Calculated properties

PBEsol predicts that Ru4CuNi (P-3m1) (2 + 2 superlattice) has a volume of 12.8 Å³ per atom. LDA predicts that an isolated sheet of PbI2 (two monolayers in the same orientation, iodine above iodine) has a calculated smallest direct gap of 2.483 eV. rev-vdW-DF2 predicts that an isolated sheet of SnSb2Te4 (parallel-stacked bilayer, Te on top of Sb) has an ionization potential of 4.89 eV. PBE+D3(BJ) gives an isolated sheet of InSe an ionization potential of 6.00 eV. PBE predicts that an isolated sheet of WSTe has a calculated band gap of 1.33 eV. PET-OMAD-S+D3(BJ) (machine-learned potential) predicts that ZnCd3TeSSe2 (Pm) ((1+1) SL) has a bulk modulus of 57 GPa. MACE-MPA-0 (machine-learned potential) gives Sn2Cu2AuAg (I4mm) ((1+1) SL) a volume of 18.9 Å³ per atom. rev-vdW-DF2 gives SnGe3Se2S2 (Pm) a lattice constant a of 4.338 Å, a lattice constant b of 3.874 Å, a lattice constant c of 11.03 Å, a density of 5.005 g/cm³, a mean distance to the nearest neighbour of 2.508 Å and a β of the conventional cell of 90.45 °. r2SCAN gives SnRbBr3 (Pm-3m) a hole mass (harmonic mean over directions) of 0.067 m_e. LDA gives a sheet of MoTe2 (two layers, parallel, Te over Te) a binding energy of the two layers of 0.104 J/m². PET-OMat-S (machine-learned potential) predicts that MoWGe2Si2 (C2/m) (2 + 2 superlattice) has a shear modulus (Hill average) of 137.0 GPa, a Young's modulus (Hill average) of 328.2 GPa, a Poisson's ratio (Hill average) of 0.198, a longitudinal speed of sound in a polycrystal of 6.288 km/s, a transverse speed of sound in a polycrystal of 3.861 km/s and an elastic Debye temperature of 520.4 K. LDA predicts that InAlP2 (Pmc21) has a mean electron mass of 0.30 electron masses. PET-OMat-S (machine-learned potential) predicts that CoPdPtNi2 (Pc) (2 + 2 superlattice) has an energy of formation of 0.02 eV per atom. In the lab, SnCuMg (F-43m) shows a volume of 20.09 Å³/atom (diffraction). SCAN gives SnCuMg (F-43m) a volume of 19.4 Å³ per atom. PET-OMAD-S (machine-learned potential) gives AlIn3P2Sb2 (Pmm2) a volume of 28.3 Å³ per atom. revPBE+D3(BJ) gives an isolated sheet of CuI (two monolayers in the same orientation, iodine above iodine) an ionization potential of 4.58 eV.